First-principles data

- alpha-GeTe, -0.5% strain applied along the [1-100] axis: DFT-LDA atomic volume 26.0 Å^3/atom [measured: unstrained GeTe (Fm-3m): volume = 27.27 Å³/atom (diffraction)]
- TlK2CsCl4 (P2/m), +0.8% (001) biaxial strain: HSE06 hybrid DFT atomic volume 35.6 Å^3/atom